| compound | symmetry | case | functional | remark | result | measured |
|---|---|---|---|---|---|---|
| c-boron nitride | - | - | MS2 | - | bulk modulus 397 GPa | bulk modulus = 370 GPa (cubic) |
| intermetallic HfRh | Pm-3m | - | HSE06, corrected for spin-orbit coupling | - | formation energy -0.99 eV per atom | formation enthalpy = -191.6 kJ/mol (experimental value quoted from Topor and Kleppa) |
| Gd(NO3)(OH)2 | P2_1 | - | optB86b-vdW | - | formation energy -1.61 eV per atom | - |
| Be2(BO3)(OH) | Pbca | - | B3LYP | - | lattice constant a 4.441 Å; lattice constant b 9.916 Å; lattice constant c 12.288 Å | a = 4.434, b = 9.754, c = 12.231 Å (diffraction, on the paper's own axes) |
| intermetallic LaPt | Cmcm | - | DFT (PBEsol) | - | volume 24.3 Å³ per atom | - |
| Na2In2GeS6 | Cc | - | BLYP | - | lattice constant a 12.590 Å; lattice constant b 8.149 Å; lattice constant c 12.839 Å; cell angle β 108.64 degrees | a = 12.165, b = 7.821, c = 12.236 Å (single crystal, 293 K, single-crystal X-ray diffraction, on the paper's own axes) |
| CaFe4Sb12 | Im-3 | - | vdW-DF3-opt2 | - | volume 22.5 Å³ per atom | - |
| bismuth iron molybdate | C2/c | - | DFT (PBE) | - | spin moment of Fe 3.58 μB | - |
| Zn2Mo3O8 | P63mc | on the r2SCAN+U structure | evGW0 | - | theoretical least direct gap 3.12 eV | smallest direct gap = 1.9 eV (single crystal, photoelectrochemical photocurrent spectrum) |
| barium diazide | P2_1/m | - | BLYP | of the electrons alone, at long wavelengths | refractive index 1.70; birefringence 0.312 | - |
| rock salt lithium iodide | - | - | rVV10 | - | formation energy -1.24 eV per atom | formation enthalpy = -271.1 kJ/mol (NaCl type, 298 K) |
| argutite (germanium(IV) oxide) | - | - | hybrid DFT (HSE06) | - | formation energy -1.70 eV per atom | formation enthalpy = -580.1 kJ/mol (298.15 K) |
| EuMnO3 | Pnma | - | RPBE | - | formation energy -2.22 eV per atom | - |
| erbium aluminium garnet | Ia-3d | - | AM05 | - | lattice constant a 11.939 Å | a = 11.993 Å (293 K, diffraction) |
| K2Mn(SO4)2·2H2O | P-1 | - | rev-vdW-DF2 | - | formation energy -1.54 eV per atom | K2Mn(SO4)2(H2O)2 (phase not stated): formation enthalpy = -743.7 kcal/mol (298 K) |
| Rb2Cu2TiS4 (rubidium copper titanium sulfide) | P4_2/mcm | - | r²SCAN+D4 | - | formation energy -1.23 eV per atom | - |
| CsGdHgSe3 (cesium gadolinium mercury selenide) | Cmcm | - | PBE0 | - | lattice constant a 4.320 Å; lattice constant b 16.185 Å; lattice constant c 11.212 Å | a = 4.276, b = 15.877, c = 11.114 Å (153 K, diffraction, on the paper's own axes) |
| intermetallic Pd2Al | Pnma | - | r²SCAN-L | - | lattice constant a 5.475 Å; lattice constant b 4.083 Å; lattice constant c 7.840 Å | - |
| tetragonal lutetium lithium fluoride | - | - | LAK | - | lattice constant a 5.126 Å; lattice constant c 10.569 Å | a = 5.132, c = 10.59 Å (scheelite type) |
| Ca3Cr2Si3O12 | Ia-3d | - | hybrid DFT (HSE06) | - | volume 10.8 Å³ per atom | volume = 10.79 Å³/atom (diffraction) |
| rock salt europous oxide | - | - | r²SCAN+D3 | - | elastic constant C33 228 GPa; elastic constant C44 55.5 GPa; elastic constant C66 55.5 GPa | C44 = 54.2 GPa (single crystal, 78 K, ultrasonic velocities) |
| B1 calcium monotelluride | - | - | r²SCANh | - | bulk modulus 40 GPa | bulk modulus = 41.8 GPa (high-pressure X-ray diffraction) |
| CsCl-type TlBr | Pm-3m | on the r2SCAN+rVV10 structure | DFT (PBEsol) | on the structure from r²SCAN+rVV10, of the electrons alone, at long wavelengths | refractive index 2.54; birefringence 0.000 | refractive index = 2.418 (cubic, at 589 nm) |
| fcc iridium | - | - | rVV10 | - | lattice constant a 3.914 Å | a = 3.84 Å (fcc, 298 K) |
| molybdenum | Im-3m | - | DFT (PBEsol) | - | volume 15.3 Å³ per atom | volume = 15.57 Å³/atom (diffraction) |
| B2 RhGa | - | - | PBE+D3 | - | formation energy -0.72 eV per atom | formation enthalpy = -146.4 kJ/mol, or -0.7587 eV/atom (powder, high-temperature direct synthesis calorimetry) |
| rutile MnF2 | P42/mnm | - | r²SCAN+D3 | D3 may have made this false; in its own antiferromagnetic order | magnetic moment 0.00 μB per atom | - |
| LB4 | I4_1cd | - | revPBE, Reuss's bound, as under hydrostatic pressure | - | bulk modulus 37 GPa | - |
| zircon-type yttrium chromate(V) | - | - | BLYP | - | isotropic shear modulus 45.2 GPa; isotropic Young's modulus 120 GPa; isotropic Poisson's ratio 0.330; elastic constant C11 195 GPa; elastic constant C12 50.0 GPa; elastic constant C13 80.4 GPa | - |
| V2GeC | P63/mmc | - | SCAN | - | formation energy -0.55 eV per atom | - |
| beta-uranic oxide | P2_1 | - | rVV10 | - | volume 15.8 Å³ per atom | UO3 (Pm-3m): volume = 18.06 Å³/atom (diffraction) |
| filled skutterudite LaFe4Sb12 | - | - | vdW-DF2 | - | magnetic moment 0.06 μB per atom | - |